First-principles data

Ba4Se2BrCl3 (space group Cm) by r²SCAN → wavenumber of the lowest-lying optical phonon at the Brillouin zone centre (negative if imaginary) 47.65 1/cm, relative permittivity ε<sub>r</sub> (electronic contribution, averaged over directions) 3.578, polarization-averaged long-wavelength refractive index 1.891
NiSn2 (space group Pnnm) by WC → average DOS within approximately ±0.2 eV of the Fermi level 0.428 states/eV per atom
C40 TaGe2 (space group P6422) by GGA-PBEsol → average DOS within approximately ±0.2 eV of the Fermi level 0.365 states/eV per atom
AlAs<sub>3</sub>BGa (space group P3m1) by r²SCAN (remark: without LO-TO splitting) → ω<sub>max</sub>(Γ) 634 1/cm
HfTi5W2Zn4 (space group I4/mmm) by HSE → computed bandgap 0.00 eV
Cd<sub>5</sub>SSe<sub>3</sub>Te (space group R3m) by LDA (remark: doubtful: it includes the strain energy of another functional's geometry) → formation energy -0.50 eV per atom
In4As2PSb (space group I-4) by GGA-PBEsol → compression modulus 54 GPa
LaRbSSe (space group R3m) by PBEsol+D3(BJ) → volume per atom 30.1 Å^3/atom
zinc-blende CdS (space group F-43m), +2% uniaxial strain along [001] by HISS → computed bandgap 2.53 eV; vs experiment: unstrained CdS (F-43m): band gap 2.5 eV
rock-salt CHf, +3% biaxial strain in the (111) plane, other dimensions held by r²SCAN → avg. NN distance r<sub>NN</sub> 2.367 angstrom, shortest C nearest-neighbour distance 2.367 angstrom, maximum first-shell bond length around carbon 2.367 angstrom
BaGeLi<sub>2</sub>O<sub>4</sub> (space group I-42m) by r²SCAN → static dielectric constant 10.2
ZrPt2S3Se3 (space group P3m1) by vdW-DF → volume per atom 23.4 Å^3/atom